We ran EAM (force field) on Ta2W2Mo (I4mm, #107) and found that its mean atomic volume is 16.6 Å3/atom.

We ran GFN1-xTB (tight binding) on ordered Sn0.6Ge0.1Si0.3 (R3m, #160) and found that its mean atomic volume is 29.1 Å3/atom.

We ran DFT (PBEsol) on In2AlP2As (P-3m1, #164) and found that its mean atomic volume is 19.6 Å3/atom.

When HfH2S2 (C2/m, #12) is calculated with r2SCAN+D3(BJ), the mean atomic volume is 19.2 Å3/atom.

When B5PAs3Sb (R3m, #160) is calculated with r2SCAN meta-GGA, the mean atomic volume is 14.1 Å3/atom.

When Ga2Al2BSb5 (R3m) is calculated with r2SCAN-L, the mean atomic volume is 27.0 Å3/atom.

When MgNbGa2 (P4/mmm, #123) is calculated with HSE06 hybrid DFT, the mean atomic volume is 16.5 Å3/atom.

We ran DFT-LDA on ordered MgGe0.5Si0.5N2 (I-4, #82) and found that its mean atomic volume is 10.9 Å3/atom.

We ran r2SCAN meta-GGA on Gd3ScO (Pm-3m, #221) (under biaxial strain of -1.2% in the (001) plane) (remark: not the ground state) and found that its mean atomic volume is 24.1 Å3/atom.

We ran BEEF-vdW on Pd4Pt2Ge3 (Amm2, #38) and found that its mean atomic volume is 15.9 Å3/atom.

When In4Co (I4/mmm, #139) is calculated with WC, the mean atomic volume is 21.5 Å3/atom.

When CoPt2Pd2 (I4mm, #107) is calculated with SevenNet-l3i5 (machine-learned potential), the mean atomic volume is 14.7 Å3/atom.

We ran vdW-DF3-opt2 on Ba2GeAl (R3m) and found that its mean atomic volume is 37.3 Å3/atom.

When cinnabar-type HgSe (under biaxial strain of +1.5% in the (11-20) plane) is calculated with DFT-LDA, the mean atomic volume is 24.6 Å3/atom. In experiments on unstrained HgSe (F-43m), the volume is 28.15 Å³/atom (diffraction).

We ran r2SCAN meta-GGA on D03 Cu3Al (under uniaxial strain of +1.5% in the [111] direction) and found that its mean atomic volume is 12.2 Å3/atom.

We ran PET-OMAD-S (machine-learned potential) on TaW2N3 (P31m) and found that its mean atomic volume is 12.0 Å3/atom.